Simulation summary

MACE-MPA-0 (machine-learned potential) run on TiVO4 [I-4m2] finished: volume = 11.6 Å³/atom
PBE+D3(BJ) run on NbW3S7Se [Pm], ε_biax = -1% in the (001) plane finished: volume = 17.6 Å³/atom
PBE+D3(BJ) run on W3ReS4Se4 [P3m1] finished: volume = 18.5 Å³/atom
MACE-MPA-0 (machine-learned potential) run on Cr3Nb2N5 [R-3m], under 3 GPa finished: volume = 9.4 Å³/atom
PET-MAD-S 1.6 (machine-learned potential) run on TiNiSi [F-43m], ε_biax = -3.6% in the (110) plane finished: volume = 13.4 Å³/atom; vs experiment: unstrained TiNiSi (Pnma): volume = 13.19 Å³/atom (diffraction)
MACE-MPA-0 (machine-learned potential) run on La2ZnSnO6 [R-3] finished: volume = 13.4 Å³/atom
GGA-PBE run on PbZrO2Se [P4mm] finished: volume = 20.1 Å³/atom
GGA-PBEsol run on HfPd6Ge3Si3 [P-6m2] finished: volume = 15.4 Å³/atom
r²SCAN run on InGaAl2As2Sb2 [Pm], ε_biax = -1.2% in the (001) plane finished: volume = 27.0 Å³/atom
r²SCAN run on Hf3Ti2Si3 [P6_3/mcm] finished: volume = 16.9 Å³/atom
PBE+D3 run on InP (indium phosphide) finished: volume = 25.9 Å³/atom; vs experiment: volume = 25.03 Å³/atom (diffraction)
MACE-MPA-0+D3(BJ) (machine-learned potential) run on LaScTa2O8 [Cm], ε_biax = +1.5% in the (001) plane finished: volume = 13.8 Å³/atom